compound; symmetry; system; theory; remark; result; expt.
CoTi4Zr; P4/mmm; -; DFT (PBEsol); -; volume 16 Å3/atom; -
NbOI3 (niobium oxytriiodide); C2; Br atom occupying an I lattice site (Br_I) (site 3 of 3), 16.7% Br substitution; hybrid DFT (HSE06); -; "theoretical largest eigenvalue gap in the neighborhood of the Fermi level 1.577 eV; theoretical energy gap between occupied and unoccupied states 1.577 eV"; -
ZnRe2O8 (zinc perrhenate); P-3m1; -; r²SCAN+D3(BJ); -; "a-axis lattice constant 5.733 Å; mean nearest-neighbour distance 1.762 Å"; a = 5.731 Å (single crystal, 295 K, single-crystal X-ray diffraction)
CsLiSnCl6; P312; (11-20) surface, 9.8 Å film; DFT (r2SCAN); -; E_vac − E_VBM 6.8 eV; -
RuCeSi3; I4mm; Os atom occupying a Ru lattice site (Os_Ru), 1-in-5 replacement; DFT (r2SCAN); doubtful; mean density of states in a window of roughly ±0.4 eV centred on E_F 1.235 states/eV per atom; -
Sn6Ge9Si; Cm; -; BEEF-vdW; -; mean density of states in a window of roughly ±0.4 eV centred on E_F 0.124 states/eV per atom; -
PdPtTiMg; F-43m; neutral Pt-on-Pd antisite defect (Pt_Pd), 32-atom supercell, referenced to the pure elements; PET-OMat-S (machine-learned potential); -; defect formation enthalpy ΔH_f -0.4 eV; -
Pd2Cd5In; P3m1; -; N12; -; mean density of states in a window of roughly ±0.4 eV centred on E_F 0.318 states/eV per atom; -
Pd7Ni5; -; (100) film, about 11 Å thick, with Cu for the outermost Ni; hybrid DFT (HSE06); doubtful; work function φ 4.7 eV; -
SnHgAgLiS3Te; P1; -; PET-OMAD-S+D3(BJ) (machine-learned potential); -; heat of formation -0.5 eV per atom; -
W2VMoSe8; P2; -; rev-vdW-DF2; -; volume 21 Å3/atom; -
(001)-oriented Zn2Zr3O surface; P4_132; film 5.4 angstroms in thickness; DFT (PBEsol); -; mean density of states in a window of roughly ±0.2 eV centred on E_F 0.845 states/eV per atom; -
Cu2YBaGe2; P-3m1; neutral Ba vacancy (V_Ba), 24-atom supercell, referenced to the pure elements; DFT (r2SCAN); -; defect formation enthalpy ΔH_f 3.4 eV; -
Ga3B2P3Sb2; R3m; -; r²SCAN+SOC; -; mean density of states in a window of roughly ±0.2 eV centred on E_F 0.102 states/eV per atom; -
Al3Ga5N6P2; Cm; B atom occupying an Al lattice site (B_Al) (site 3 of 3), 1-in-6 replacement; DFT (r2SCAN); -; mean density of states in a window of roughly ±0.4 eV centred on E_F 0.030 states/eV per atom; -
(110)-oriented Rh2ZrHf3 surface; P4/mmm; film 6.9 angstroms in thickness; PET-OMAD-S (machine-learned potential); -; γ_surf 1.6 J m-2; -
RhBaB; P4/nmm; -; PET-OMat-S (machine-learned potential); -; heat of formation -0.4 eV per atom; -
Zn4CdO5; Imm2; As atom occupying an O lattice site (As_O) (next to 2 Cd and 2 Zn), 1-in-15 replacement; hybrid DFT (HSE06); -; "theoretical largest eigenvalue gap in the neighborhood of the Fermi level 0.987 eV; theoretical energy gap between occupied and unoccupied states 0.987 eV"; -
Pb2Sn2SeTe3; C2/m; -; SCAN; -; "theoretical largest eigenvalue gap in the neighborhood of the Fermi level 0.348 eV; theoretical energy gap between occupied and unoccupied states 0.348 eV"; -
Pd15NbHf2Si3; Cmmm; -; DFT (r2SCAN); -; "ρ 10.90 g cm⁻³; mean nearest-neighbour distance 2.552 Å; a-axis lattice constant 5.610 Å; unit-cell edge length b 16.87 Å; unit-cell parameter c 6.863 Å; average nearest-neighbor distance around Nb (CN = 12) 2.796 Å"; -
NiScF5; C2/c; -; HSE03; not the ground state; "theoretical largest eigenvalue gap in the neighborhood of the Fermi level 5.717 eV; theoretical energy gap between occupied and unoccupied states 5.717 eV; largest local spin magnetic moment μ_spin 1.800 μB"; -
Ca2ScPt4Si3; C222; neutral O interstitial, 30-atom cell; DFT (PBEsol); doubtful: the average over energy may be far from the value at the Fermi level itself, and can even change the other way; mean density of states in a window of roughly ±0.4 eV centred on E_F 0.505 states/eV per atom; -
(110)-oriented AuNaC2 surface; P4/mmm; film 5.3 angstroms in thickness; hybrid DFT (HSE06); -; theoretical bandgap energy 3.1 eV; -
CsCN5O2; Cc; -; hybrid DFT (HSE06); -; average nearest-neighbor distance around Cs (CN = 8) 3.300 Å; -
Zn2Hg3Se5; Cm; Bi atom occupying a Hg lattice site (Bi_Hg) (site 2 of 3), 1-in-9 replacement; MS-B86bl; doubtful: it includes the strain energy of another functional's geometry; substitution energy 0.8 eV; -
Ti2CSb; R-3m; neutral Ti vacancy (V_Ti), 28-atom supercell, referenced to the pure elements; DFT (r2SCAN); -; defect formation enthalpy ΔH_f 2.9 eV; -
(100)-oriented Os2GdSi2 surface; I4/mmm; film 6.2 angstroms in thickness; hybrid DFT (HSE06); -; work function φ 4.4 eV; -
Nb2O5 (niobium pentoxide); C2/m; -; hybrid DFT (HSE06); doubtful: a label or description may not fit the structure that was computed; "unit-cell edge length b 6.668 Å; ρ 3.573 g cm⁻³; lattice angle β of the conventional cell 129.9 deg; average nearest-neighbor distance around Nb (CN = 5) 1.921 Å"; Nb2O5 (phase not stated): density = 4.6 g/cm³ (given as specific gravity)
AlInSc2N4; Cmmm; Mg atom occupying an Al lattice site (Mg_Al), 1-in-6 replacement; DFT (r2SCAN); -; "a-axis lattice constant 6.290 Å; unit-cell edge length b 8.945 Å; unit-cell parameter c 3.138 Å; average distance from the dopant site to its 6 nearest neighbors 2.236 Å; lattice volume change on a per-atom basis 0.842 %"; -
Cu2LuLaO6; R32; -; WC; doubtful: it includes the strain energy of another functional's geometry; ΔE_mix vs. R-3c LaCuO3 and R-3c LuCuO3 15.65 meV atom⁻¹; -
Y2Co2Zn; Immm; (100) surface, 8.1 Å film; N12; doubtful: it includes the strain energy of another functional's geometry; γ_surf 1.5 J m-2; -
Ba2AuIn4Ge3; C222; -; hybrid DFT (HSE06); -; mean density of states in a window of roughly ±0.4 eV centred on E_F 0.324 states/eV per atom; -